| Formula | Symmetry | System | Method | Remark | Result | expt. |
|---|---|---|---|---|---|---|
| 10H-ZnS | - | biaxially strained by -0.8% in the (0001) plane | HSE06@PBE | - | calculated smallest direct gap 3.362 eV | unstrained ZnS (sphalerite, F-43m): band gap 3.54 eV (298 K) |
| stannite ZnCu2GeSe4 | I-42m | pressurized to 4 GPa | r2SCAN meta-GGA | - | lattice constant a 5.483 Å; lattice constant c 11.01 Å; density 5.831 g/cm³; mean distance to the nearest neighbour 2.364 Å; mean distance from the Ge site to its 4 nearest neighbours 2.379 Å | ZnCu2GeSe4 (stannite, I-42m) at ambient pressure: a = 5.62, c = 11.06 Å, density 5.48 g/cm³ (pycnometry) |
| ZnMgCd2S2Se2 | Fmm2 | -2.4% [010] uniaxial strain | PET-MAD-S 1.6 (machine-learned potential) | - | volume 24.6 Å³ per atom | - |
| GeHf5N8 | R-3m | - | DFT (PBE) | - | electron effective mass 0.26 electron masses | - |
| ordered In1.5Al0.5O3 | R3 | R3-type order, 50% pairs of dissimilar atoms | DFT (PBE) | - | volume 12.0 Å³ per atom | - |
| Ba3S2Se | P-6m2 | - | PET-MAD-S 1.6 (machine-learned potential) | - | formation energy -2.40 eV per atom | - |
| Ni2Mn | P-3m1 | - | DFT-LDA | - | lowest optical phonon at the zone centre (negative if imaginary) 127.3 cm⁻¹ | - |
| WZ InAs | - | - | DFT (PBE) | doubtful | elastic constant C44 19.92 GPa; Poisson's ratio (Hill average) 0.290; Vickers hardness (empirical estimate) 3.580 GPa; longitudinal speed of sound in a polycrystal 3.896 km/s; transverse speed of sound in a polycrystal 2.120 km/s; elastic Debye temperature 226.9 K | InAs (F-43m): Poisson's ratio 0.3, Knoop hardness 3.8 GPa, longitudinal speed of sound 4.35 km/s, transverse speed of sound 2.35 km/s; InAs (zinc blende, F-43m): Debye temperature 247 K |